First-principles data

LDA gives the (001) facet of YZn₃ in Pnma, no. 62 (14.9 Å thick layer) a WF of 3.5 eV.
PBEsol gives the (11-20) facet of Pd₃Ge₄ in R-3m, no. 166 (5.9 Å thick layer) a WF of 4.7 eV.
r2SCAN gives the (100) facet of In₃N₂P in Imm2, no. 44 (5.6 Å thick layer) a surface energy γ of 1.1 J/m^2.
r2SCAN+rVV10 gives BaAgBiTe₃ in P2₁/m, no. 11 a harmonic mean of the directional hole effective masses of 0.640 mₑ.
r2SCAN gives Fe₂Co₂Pd in I4/mmm, no. 139 a volume of 12 Å³/atom.
MS-B86bl gives Ta6RhNi in Pm-3 a formation energy per atom of -0.2 eV per atom.
r2SCAN gives a neutral Pd-on-Al antisite (PdAl) (4-fold site) in La₂Pd₄InAl₃ in C222, no. 21 (cell size N_atoms = 30) an average nearest-neighbor outward relaxation at the defect site of 0.189 Å and a largest displacement magnitude among host-lattice atoms of 0.192 Å.
HSEsol gives PtSnTe in Pca2₁, no. 29 a calculated band gap of 0.2 eV.
r2SCAN+D3(BJ)-ATM gives the (001) surface of Hf2CN in I41/amd (9.1 Å film) an electronic DOS in a window of about ±0.2 eV centered on the Fermi energy of 0.153 states/eV per atom.
LDA predicts that Nb₃Ge (niobium-germanium) in Cmcm, no. 63 has a calculated band gap of 0.0 eV. In experiments on Nb3Ge (Pm-3n), the band gap is 0 eV (a metal, no gap).
r2SCAN predicts that the neutral Y vacancy (VY) in YMnCo₄ in F-43m, no. 216 (cell size N_atoms = 24) has an electronic DOS in a window of about ±0.4 eV centered on the Fermi energy of 0.763 states/eV per atom, a spin polarization around the Fermi energy of -67.07 % and a maximum spin magnetic moment on a single atom of 3.986 μB.
LDA predicts that the (110) facet of ScZr₄N₅ in I4/m, no. 87 (10.1 Å thick layer) has an electronic DOS in a window of about ±0.2 eV centered on the Fermi energy of 0.362 states/eV per atom.
PBEsol gives the (110) surface of Pt3Ni7 in Pmm2 (6.3 Å film) a WF of 5.4 eV.
r2SCAN gives YCu₂O₄ in I4₁/a, no. 88 a volume of 11 Å³/atom.
LDA predicts that the (11-20) facet of Hf₃ZrCN₂ in R3m, no. 160 (4.8 Å thick layer) (remark: doubtful: it includes the strain energy of another functional's geometry) has a surface energy γ of 3.0 J/m^2.
AM05 gives Pd8Bi3P in Cm an electronic DOS in a window of about ±0.4 eV centered on the Fermi energy of 0.394 states/eV per atom.
SCAN predicts that Li₃TaO₄ (lithium orthotantalate) in I-43m, no. 217 (remark: doubtful: it includes the strain energy of another functional's geometry) has a formation energy per atom of -2.8 eV per atom.
PBEsol gives the (110) facet of PtGaGe in F-43m, no. 216 (4.2 Å thick layer) an electronic DOS in a window of about ±0.2 eV centered on the Fermi energy of 0.390 states/eV per atom.
PET-OMat-S+D3(BJ) (machine-learned potential) predicts that a Sb-for-Cd substitution (SbCd) (site 1 of 4) in Cd₄Zn₂S₅Se in P3m1, no. 156 (1 out of 12) has an energy of substitution of 2.0 eV.
PET-OMAD-S (machine-learned potential) gives YScCu in P4/nmm a volume of 22 Å³/atom.
PBEsol gives a (010) surface slab of Cs₄RuO₄ (about 13 Å thick, orientation given in the ordered crystal's axes, with sulfur in place of the outermost oxygen) (remark: doubtful: the cells may differ in a second way, such as a distortion that only some of them made, so their differences needn't come from the stated change) a net spin moment of 0.1 Bohr magnetons per atom.
HSE12s predicts that the (010) facet of Zr₂ZnAl in Amm2, no. 38 (6.7 Å thick layer) (remark: doubtful: it includes the strain energy of another functional's geometry) has a surface energy γ of 1.8 J/m^2.
r2SCAN gives Sn₂CdPb₂SeTe₄ in Amm2, no. 38 a mean interatomic distance between cadmium and its 6 nearest neighbouring atoms of 3.100 Å.
HSE06 gives a neutral Au vacancy (10-fold site) in Au4In2Sb in P21/m (28-atom cell) an electronic DOS in a window of about ±0.4 eV centered on the Fermi energy of 0.350 states/eV per atom.
PBEsol predicts that Ti substituting for W in WFeCo2 in P4/mmm (1 in 8) has an energy of substitution of -0.8 eV.
SCAN+rVV10 gives CaGa4 in C2/m (remark: doubtful: it includes the strain energy of another functional's geometry) a formation energy per atom of -0.4 eV per atom.
r2SCAN predicts that the (101) facet of Sr₂Cu in I4/mcm, no. 140 (7.7 Å thick layer) has a surface energy γ of 0.4 J/m^2.
PBEsol predicts that the (010) facet of Zr₂IrP in P2₁/m, no. 11 (5.7 Å thick layer) has a calculated band gap of 0.0 eV.
HSE06 gives a neutral Pt-on-In antisite (PtIn) in ZrPtPdIn in F-43m, no. 216 (cell size N_atoms = 32) an electronic DOS in a window of about ±0.4 eV centered on the Fermi energy of 0.458 states/eV per atom.
r2SCAN predicts that the neutral P vacancy (VP) (next to 3 Cu) in Ca₂AuCuP₂ in P-6m2, no. 187 (cell size N_atoms = 24) has an average nearest-neighbor outward relaxation at the defect site of 0.201 Å and a largest displacement magnitude among host-lattice atoms of 0.201 Å.
HSE06 predicts that the (110) facet of MnRhNiGa in F-43m, no. 216 (8.3 Å thick layer) has a WF of 4.6 eV.
PBEsol predicts that Pd₂Au₃In₂ in C2/m, no. 12 has an electronic DOS in a window of about ±0.2 eV centered on the Fermi energy of 0.303 states/eV per atom.